Simulation summary

Compound & Space group & Case & Theory & Remark & Result & expt. \\
\hline
pyrochlore Lu$_{2}$V$_{2}$O$_{7}$ & - & at 6 GPa & DFT (r2SCAN) & - & lattice constant a 9.833 Å; density 7.877 g/cm³; mean distance to the nearest neighbour 1.976 Å; shortest distance from O to its first shell of neighbours 1.918 Å; longest distance from O to its first shell of neighbours 2.129 Å; change in volume -2.572 % & Lu2V2O7 (Fd-3m) at ambient pressure: a = 9.937 Å (powder XRD) \\
HfZrSe$_{10}$ & Amm2 & biaxially strained by -3.6% in the (001) plane, cell otherwise fixed & r²SCAN+D3(BJ) & - & mean distance to the nearest neighbour 2.527 Å; shortest distance from Hf to its first shell of neighbours 2.685 Å; longest distance from Hf to its first shell of neighbours 2.713 Å & - \\
V$_{2}$Cr$_{2}$C$_{3}$ & C2/m & biaxial ε$_{∥}$ = +1.5%, (001) plane & SCAN & - & density of states within about 0.2 eV of the Fermi level 0.656 states/eV per atom & - \\
In$_{2}$AsP & P4/mmm & - & hybrid DFT (HSE06) & doubtful: it includes the strain energy of another functional's geometry & energy relative to the P4/nmm order 6.922 meV/atom & - \\